We ran PET-OMAD-S (machine-learned potential) on antifluorite Mg2Sn (space group Fm-3m) (remark: without LO-TO splitting) and found that its top zone-centre optical mode is 211 cm^-1. Experiment gives it a highest zone-centre phonon of 221 cm⁻¹ (antifluorite, ceramic, 300 K, Raman spectroscopy). We ran DFT-PBEsol on α-GaN (+1.6% (112̄0) biaxial strain) and found that its V/N is 11.6 Å^3/atom. Measurements on unstrained GaN (P63mc) find a volume of 11.52 Å³/atom (diffraction). We ran PW91 on NbWC (space group Pmn2₁, orthorhombic) (lattice fixed to that of VWC) and found that its DOS within ~0.2 eV of EF is 0.379 states/eV per atom. When Li4H3I (space group Pm-3m) is calculated with PET-OMAD-S (machine-learned potential), the enthalpy of formation is -0.34 eV per atom.